Computed values

crystal, symmetry, system, experiment, theory, remark, result
trigonal Sc2GaN3, P3m1, -, -, DFT-PBEsol, -, mean atomic volume 13 Å^3/atom
In3Ga2B2As7, R3m, -, -, DFT-HSE06, -, calculated band gap 0.0 eV
tetragonal Zr6CB5, P4/mmm, -, -, SevenNet-l3i5 (machine-learned potential), -, bulk modulus B 180 GPa
tetragonal SrAgLiSi2, I-4m2, -, -, DFT-PBEsol, -, electrical resistivity at 300 K 15 μΩ-cm
tetragonal Rb2TeBr4, I4/mmm, -, -, DD-PBE0, -, calculated minimum direct energy gap 4.145 eV
Rh2PdAuNi4Ge4, I4mm, +0.8% biaxial strain in the (001) plane, -, DFT-HSE06, -, calculated band gap 0.0 eV
cubic MnGa4, Im-3m, biaxially strained by +1% in the (111) plane, "unstrained MnGa4 (cubic PtHg4 type, Im-3m): ordered moment = 0.8 μB (for Mn, 1.5 K, neutron powder diffraction)", rMS-RPBEl, -, average DOS within approximately ±0.4 eV of the Fermi level 0.272 states/eV per atom; largest single-site spin moment (m_max) 1.655 μB
tetragonal Hf5Pt3, P-4m2, -, -, PET-MAD-S 1.6 (machine-learned potential), -, softest optical mode frequency at q = 0 (negative if unstable) 49.35 cm^-1
trigonal Sn7Ge3PbSi, P3m1, P = 4.5 GPa, -, DFT-PBEsol, -, mean atomic volume 29 Å^3/atom
AuGaSnS4, I-4, -, -, PET-OMAD-S (machine-learned potential), -, mean atomic volume 23 Å^3/atom
triclinic Hf2SnSTeSe4, P1, -, -, rVV10, -, mass density 6.451 g cm⁻³; ⟨dNN⟩ 2.666 Å; unit-cell edge length a 6.066 Å; length of lattice vector b 6.687 Å; lattice parameter c 6.901 Å; average distance from Se to its 3 nearest neighbors 2.761 Å
CuAgMnSiTe4, I-4, -, -, HISS, -, largest single-site spin moment (m_max) 4.705 μB
monoclinic ordered Ga1.5Al0.5Se0.5Te2.5, Cm, -, -, vdW-DF2, doubtful: it includes the strain energy of another functional's geometry, formation energy -0.4 eV per atom
rhombohedral InGa5ScSb7, R3m, -, -, PET-OMat-S+D3(BJ) (machine-learned potential), -, formation energy -0.1 eV per atom
ZnSi, R-3m, -, -, DFT (LDA), doubtful, average electron speed at the Fermi level 11.41 10⁵ m/s
wurtzite ZnO, P63mc, -, band gap = 3.4 eV (298 K), DFT-HSE06, -, calculated band gap 2.5 eV